r²SCAN predicts that ordered CoSi0.5Ge1.5 (Pn-3m, No. 224) has a formation energy of -0.10 eV per atom. HSE predicts that TiRu4 (I4/m, No. 87) has a calculated band gap of 0.00 eV. HISS gives IrPtAl4 (C2/m, No. 12) a density of states within about 0.2 eV of the Fermi energy of 0.152 states/eV per atom. HSE predicts that KErTe2 (R-3m, No. 166) (remark: doubtful) has a calculated band gap of 2.01 eV. MACE-MPA-0 (machine-learned potential) predicts that NbOsSb (F-43m, No. 216) has a volume of 19.9 Å^3/atom. AM05 predicts that VRuGa (I4mm) has a calculated band gap of 0.00 eV. In experiments on MgH2 (P42/mnm) at ambient pressure, the volume is 10.27 Å³/atom (diffraction). PET-OMAD-S (machine-learned potential) gives α-magnesium hydride (P42/mnm, No. 136) (at 3 GPa) a volume of 9.5 Å^3/atom. MACE-MPA-0 (machine-learned potential) predicts that Ti2PtPdIn2 (P-6m2, No. 187) has a volume of 17.5 Å^3/atom. PET-OMat-S (machine-learned potential) gives Zn4TaNbN6 (Cm, No. 8) a volume of 13.0 Å^3/atom. In experiments on unstrained MgO (Fm-3m), the band gap is 7.77 eV. QSGW predicts that periclase (magnesium oxide) (+1.6% axial strain in the [110] direction) has a calculated smallest valence-to-conduction band gap at the same k-point of 8.793 eV. WC predicts that Na2AuCoO4 (Cm, No. 8) has a net magnetization of 0.00 μ_B/atom. r²SCAN gives Fe4CoNiB4 (C2/m, No. 12) a net magnetization of 1.18 μ_B/atom. PBEsol+DMFT gives PbSb2O6-type manganese antimonate a largest screened d-shell local moment in the paramagnetic phase of 4.876 Bohr magnetons and a maximum equal-time d-shell moment of 4.888 Bohr magnetons. r²SCAN gives AgInRuH6 (P312, No. 149) (remark: doubtful: the cell is unstable against strain in DFT) a C11 of 155.8 GPa, a C12 of 89.92 GPa, a C13 of 29.40 GPa, a C33 of 83.46 GPa and a C44 of -4.32 GPa. GGA-PBEsol gives Ta5NbC3 (Cm, No. 8) a bulk elastic modulus of 280 GPa. PET-MAD-S 1.6 (machine-learned potential) gives In2AlNAs2 (P3m1, No. 156) a bulk elastic modulus of 76 GPa. SevenNet-0 (machine-learned potential) predicts that CrMnCoSi (F-43m, No. 216) has a frequency of the lowest Γ-point optical mode (negative values denote imaginary frequencies) of 107.6 cm-1. r²SCAN gives MgSn2Bi2 (Cmc21, No. 36) a volume of 28.8 Å^3/atom. rMS-RPBEl gives Zr3PdCu2Al3 (P-62m, No. 189) a formation energy of -0.61 eV per atom. LDA gives Cd6Si2N (Fm-3m, No. 225) a density of states within about 0.2 eV of the Fermi energy of 0.372 states/eV per atom. r²SCAN predicts that Cd2Ge2AsP3 (C2) (+2% uniaxial strain along [100]) has a calculated smallest valence-to-conduction band gap at the same k-point of 0.896 eV. MN15-L predicts that Fr2Cs6Te3Se (Fmm2) has a conduction-band effective mass of 0.33 m_e. evGW0@r2SCAN predicts that orthorhombic lanthanum tantalate has a calculated band gap of 5.56 eV. mTASK predicts that Ag2HgCl2Br2 (C2, No. 5) has a m_h* (harmonic average over directions) of 1.888 m_e. LDA gives W2RhCuAl8 (P312, No. 149) a density of states within about 0.4 eV of the Fermi energy of 0.502 states/eV per atom. GGA-PBEsol gives In3Ga3Sb2AsP3 (Cm, No. 8) a formation energy of -0.17 eV per atom. HSE06+D3(BJ) gives SnVS4 (P2/m, No. 10) (remark: doubtful: the cell isn't fully relaxed) a formation energy of -0.78 eV per atom. GGA-PBEsol gives Al5N2P3 (R3m) a formation energy of -0.61 eV per atom. BEEF-vdW predicts that Nb2WTiSi4 (Pmm2, No. 25) has a formation energy of -0.29 eV per atom. HSE gives NaIn3 (I4/mmm) a calculated band gap of 0.00 eV. LAK predicts that Y3AgAuIn (I4/mmm, No. 139) (remark: doubtful: it includes the strain energy of another functional's geometry) has an excess enthalpy over a mechanical mixture of P4/mmm Y3Ag2In and P4/mmm Y3Au2In of -1.735 meV atom⁻¹. LDA predicts that LaNiBi (F-43m) has a m_h* (harmonic average over directions) of 0.205 m_e, a shear modulus (VRH average) of 44.83 GPa, an E_Hill of 114.8 GPa, a C11 of 195.7 GPa and a C12 of 33.23 GPa.